Calculated properties

The (110) surface of rutile GeO2 (P42/mnm) (6.3 Å film) was studied in revPBE+D3(BJ), where its ionization potential equals 7.93 eV.
Within GGA-PBEsol, the (100) surface of beta-gallium(III) oxide (C2/m) (6.0 Å film) is found to have an EA of 4.86 eV. Experiment gives it an electron affinity of 4 eV (single crystal, (100) face, photoemission spectroscopy).
A nanosheet of 3R-niobium disulphide (R3m) (3 layers) was studied in r2SCAN+D3(BJ), where its mean nearest-neighbour (NN) spacing equals 2.473 angstrom, its vertical height h between the lowest and highest atoms equals 15.27 angstrom and its mean layer spacing equals 6.078 angstrom.
Within PET-OMat-S (machine-learned potential), Nb_Cr in Ti2CrN3 (P-3m1) (1 in 4) is found to have a substitutional energy of -0.76 eV.
ordered Sn0.5Si0.5O2 (Pnc2) was studied in PBE+D3, where its effective mass of electrons equals 0.26 m_e.
Within GGA-PBEsol, V substituting for W in ZnWO4 (F-43m) (25% V) is found to have an a-axis lattice constant of 8.468 angstrom, a mean distance between the dopant and its 4 nearest neighbours of 1.702 angstrom and a relative change in volume per atom of -1.921 %.
Within PBE0@PBE, the (10-10) surface of B4 zinc(II) oxide (11.4 Å film) is found to have an ionization potential of 7.77 eV. Measurements on it find an ionisation energy of 7.82 eV ((10-10) face).
Within HSE06@PBE, a nanosheet of ordered Hf0.75Zr0.25Se2 (C2/m) (1 layer) is found to have an ionization potential of 6.00 eV.
Within PBE+D3, the (11-20) surface of Ga2AlP2Sb (P3m1) (6.0 Å film) is found to have an EA of 4.76 eV.
Within BLYP, anatase TiO2 (I41/amd) is found to have a calculated lowest direct bandgap of 2.551 eV. When it is measured, the smallest direct gap is 3.98 eV (anatase, experiment quoted from earlier work).
CuSnO2 (P4mm) was studied in PBE+D3(BJ), where its V/N equals 15.0 Å³/atom.
Within PBE+D3(BJ), a nanosheet of bismuth telluride chloride (BiTeCl) (P63mc) (2 layers) is found to have an energy of cleavage of 0.35 J/m^2.